Calculated properties

Compound, Symmetry, System, Functional, Remark, Result, expt.
Cs2AgBiBr6 (cesium silver bismuth bromide), "Fm-3m, no. 225", (001) plane strained biaxially by +1%, HSE06 hybrid DFT, -, average volume per atom 37.6 Å³/atom, -
Ni4Mn, "I4/m, no. 87", -, MEAM (force field), -, elastic modulus C44 101.6 GPa; polycrystalline Poisson's ratio ν (Hill average) 0.320; longitudinal sound speed in the polycrystalline material 5.762 km s⁻¹; S-wave velocity of the polycrystalline material 2.967 km s⁻¹; Debye temperature from elastic constants 441.7 K, -
WLuO4, "P2/c, no. 13", "under biaxial strain of +2.4% in the (010) plane, other dimensions fixed", MACE-MPA-0 (machine-learned potential), -, ΔE vs. the undeformed cell 12.39 meV/atom; mean in-plane stress (negative in compression) 6.122 GPa, -
Ti3ZrHf2N6, "C2/m, no. 12", +0.8% axial strain in the [100] direction, PET-MAD-S 1.6 (machine-learned potential), -, average volume per atom 10.7 Å³/atom, -
In3Pd2Au, "P4/mmm, no. 123", -, rVV10, -, ΔHf -0.32 eV per atom, -
In2LiSbTe2, "I-4m2, no. 119", -, RS-DDH, -, theoretical bandgap energy 1.09 eV, -
VRu, Cmmm, -, HISS, without LO-TO splitting, top zone-centre optical mode 291 cm^-1, -
MnNa3H6, "R-3, no. 148", -, HSE06 hybrid DFT, without LO-TO splitting, top zone-centre optical mode 1761 cm^-1, -
YK2O6I, "Fm-3m, no. 225", -, r2SCAN+D3(BJ)-ATM, -, theoretical minimum vertical band gap 3.166 eV, -
Ni2FeMgC, "P4/mmm, no. 123", -, DFT-LDA, -, magnetic moment 0.00 Bohr magnetons per atom, -
C5Sn3, "R3m, no. 160", -, HSE06 hybrid DFT, -, ΔHf 1.42 eV per atom, -
Pd7Co, "Fm-3m, no. 225", -, DFT-LDA, -, average volume per atom 13.8 Å³/atom, -
W5Ta, "Cmmm, no. 65", -, DFT-LDA, -, average volume per atom 15.7 Å³/atom, -
BaHBrCl, Pm, -0.5% biaxial strain in the (001) plane, WC, -, average volume per atom 25.4 Å³/atom, -
Lu2Ba3O6, "I4/mmm, no. 139", -, PET-MAD-S 1.6 (machine-learned potential), -, minimum optical phonon frequency ω_min at the Γ point (imaginary modes negative) 57.20 cm^-1, -
Li2ThGeSeS3, Pm, -, HSE06 hybrid DFT, -, mean bond length at the Se site for 6-fold coordination 2.867 angstrom; mean bond length at the S site for 6-fold coordination 2.822 angstrom, -
CaF2-type nickel disilicide, -, +2% axial strain in the [110] direction, r2SCAN meta-GGA, -, average volume per atom 13.1 Å³/atom, unstrained NiSi2 (Fm-3m): volume 13.17 Å³/atom (diffraction)
AuScGe, "F-43m, no. 216", +0.8% axial strain in the [111] direction, EV93, -, theoretical minimum vertical band gap 0.965 eV, -
ZnNi6W, "P4/mmm, no. 123", -, TM, doubtful: the cell isn't fully relaxed, average DOS within approximately ±0.2 eV of the Fermi level 0.284 states/eV per atom, -
Ti2Nb2CN, "Pm, no. 6", at the lattice parameters of Hf2Ti2CN, r2SCAN meta-GGA, -, electron-phonon coupling strength λ 0.524; electron mean free path λ (300 K) 3.159 nm, -
Pt4Ir, "I4/m, no. 87", -, r2SCAN meta-GGA, -, length of lattice vector a 6.199 angstrom; c lattice constant 3.917 angstrom; crystal density 21.45 g/cc; average nearest-neighbor distance 2.756 angstrom; mean bond length at the Ir site for 12-fold coordination 2.766 angstrom, -
SnCsH, "Ama2, no. 40", -, AM05, -, minimum optical phonon frequency ω_min at the Γ point (imaginary modes negative) 35.47 cm^-1, -
AlGaScN3, "P3m1, no. 156", +0.5% axial strain in the [1-100] direction, HSE06 hybrid DFT, -, theoretical minimum vertical band gap 3.247 eV, -
AuHf4C2S, "P-6m2, no. 187", -, HSE03, -, average DOS within approximately ±0.2 eV of the Fermi level 0.442 states/eV per atom, -